DFT results

compound & space group & case & functional & remark & result & experiment \\
\hline
ordered KBr0.75Cl0.25 & Pm-3m & - & DFT (PBE) & - & effective mass of electrons 0.41 m_e & - \\
CsCl-type ruthenium monosilicide & - & - & DFT (PBEsol) & - & cell length a 2.910 Å; ρ 8.702 g cm⁻³; average nearest-neighbor distance 2.520 Å & a = 2.9 Å (α, CsCl type), density = 8.5 g/cm³ (β, B2) \\
MoP & P-6m2 & - & DFT-LDA & - & electronic density of states near the Fermi level (within about 0.2 eV) 0.388 states/eV per atom; average Fermi velocity 6.241 10⁵ m/s & - \\
TiHfC2 & P4/mmm & - & DFT-LDA & - & electronic density of states near the Fermi level (within about 0.2 eV) 0.150 states/eV per atom; average Fermi velocity 5.273 10⁵ m/s & - \\
half-Heusler NiSbSc & - & +2.4% [001] uniaxial strain, lateral dimensions fixed & mBJ & - & theoretical lowest direct band-gap energy E_dir 1.165 eV & - \\
CuS2Sc & P3m1 & +1.6% [0001] uniaxial strain, lateral dimensions fixed & DFT (PBEsol) & - & effective mass of electrons 0.67 m_e & - \\
alpha-molybdenum diboride & - & - & DFT (PBE) & - & mean atomic volume 8.8 Å^3/atom & volume = 8.36 Å³/atom (diffraction) \\
SiGe & P-3m1 & - & DFT-LDA & doubtful: the gap is so narrow that the bands may be crossed or inverted & theoretical bandgap energy 0.08 eV & Si0.5Ge0.5 (alloy, amorphous): optical gap = 1.45 eV (film, hydrogenated a-Si,Ge:H, about 50 at.% Ge, glow discharge, Tauc plot) \\
AuGeLa & P63mc & - & revPBE & doubtful & electronic density of states near the Fermi level (within about 0.2 eV) 0.258 states/eV per atom & - \\
CaSb2Zn2 & P-3m1 & under 6 GPa pressure & DFT (PBEsol) & - & electronic density of states near the Fermi level (within about 0.2 eV) 0.054 states/eV per atom; elastic stiffness constant C11 119.4 GPa; elastic stiffness constant C12 65.09 GPa; elastic stiffness constant C13 51.25 GPa; elastic stiffness constant C33 105.9 GPa; elastic stiffness constant C44 -12.31 GPa & - \\
matlockite-type BaFI & P4/nmm & - & PET-OMAD-S (machine-learned potential) & - & softest optical mode frequency at q = 0 (negative if unstable) 60.62 cm-1 & - \\
hexagonal hafnium diboride & - & - & DFT (PBEsol) & doubtful & e-ph resistivity at 300 K (I ∥ c) 5.471 micro-ohm cm & resistivity = 8.8 μΩ cm (hexagonal, 298 K) \\
Al2Ni & P-3m1 & - & RPBE & - & formation energy -0.31 eV/atom & - \\
AuGeSc & F-43m & - & DFT (PBEsol) & - & theoretical lowest direct band-gap energy E_dir 0.855 eV & - \\
RbO3Br & R3m & +1% biaxial strain in the (0001) plane & r2SCAN meta-GGA & doubtful & average nearest-neighbor distance 1.952 Å & - \\
B3InP4 & I-42m & - & HSE06@PBE & - & theoretical lowest direct band-gap energy E_dir 1.274 eV & - \\
VZr & Pm-3m & - & DFT (PBE) & - & electronic density of states near the Fermi level (within about 0.4 eV) 1.379 states/eV per atom; spin polarization P close to the Fermi level -11.67 %; largest local spin magnetic moment μ_spin 1.842 μ_B & - \\
w-boron nitride & P63mc & under 5 GPa pressure & GFN1-xTB (tight binding) & - & theoretical bandgap energy 9.76 eV & BN (phase not stated) at ambient pressure: band gap = 6.4 eV (300 K, indirect) \\
β-cristobalite silicon(IV) oxide & I-42d & - & DFT (PBEsol) & - & elastic stiffness constant C13 14.12 GPa; elastic stiffness constant C33 82.64 GPa; elastic stiffness constant C44 21.47 GPa; ν_VRH 0.057; vL (polycrystal) 5.309 km s⁻¹; speed of sound (shear waves, polycrystal) 3.639 km s⁻¹ & SiO2 (amorphous): longitudinal speed of sound = 5968 m/s (293 K, fused silica), transverse speed of sound = 3.76 km/s; SiO2 (amorphous, vitreous): Poisson's ratio = 0.17 (298 K) \\
SiC & Cmmm & +6.75% shear strain between [010] and [100] & DFT-LDA & - & theoretical bandgap energy 0.00 eV & unstrained SiC (4H, P63mc): band gap = 3.23 eV (300 K) \\
AlIrTi2 & P4/mmm & - & DFT (PBEsol) & - & mean atomic volume 15.1 Å^3/atom & - \\
VNb2C & P63/mmc & - & DFT-LDA & not the ground state & magnetic moment 0.00 μB per atom & - \\
NaCl-type silver monochloride & - & - & DFT (PBE) & - & vL (polycrystal) 3.113 km s⁻¹; speed of sound (shear waves, polycrystal) 1.143 km s⁻¹; ΘD (elastic) 137.9 K & longitudinal speed of sound = 3.132 km/s (rock salt, 293 K, Hill average of single-crystal constants, ultrasonic pulse), transverse speed of sound = 1.206 km/s (rock salt, 300 K, Hill average of single-crystal constants, ultrasonic pulse), Debye temperature = 180 K \\
ordered Sc0.5In0.5N & R3m & - & PET-MAD-S 1.6 (machine-learned potential) & - & bulk modulus 135 GPa & - \\
Cu2GaO4Sc & R-3m & 1/1 superlattice & DFT (PBEsol) & - & mean atomic volume 11.7 Å^3/atom & - \\
GeTaW & I4mm & - & SevenNet-l3i5 (machine-learned potential) & - & softest optical mode frequency at q = 0 (negative if unstable) 91.95 cm-1 & - \\
AlB2-type niobium diboride & - & biaxially strained by +1% in the (11-20) plane & CHGNet 0.3.0 (machine-learned potential) & - & softest optical mode frequency at q = 0 (negative if unstable) 68.11 cm-1 & - \\
rock-salt NaCl & - & under 6 GPa pressure & HSE06@PBE & - & theoretical bandgap energy 7.24 eV & NaCl (Fm-3m) at ambient pressure: band gap = 8.6 eV (298 K) \\
B2 CaCd & Pm-3m & - & DFT (PBEsol) & - & electron-phonon coupling constant λ 0.329; electron MFP at 300 K 10.04 nm & - \\
C15 V2Zr & Fd-3m & - & r2SCAN meta-GGA & without LO-TO splitting & highest optical phonon frequency at Γ 221 cm-1 & - \\
MgGeN2 & P3m1 & +0.75% biaxial strain in the (0001) plane & SevenNet-l3i5 (machine-learned potential) & - & E_strained − E_unstrained 1.316 meV atom⁻¹; average in-plane stress (tensile positive) 2.244 GPa & - \\
BeCdZnTe3 & P3m1 & - & DFT (PBEsol) & - & ΘD (elastic) 216.2 K & - \\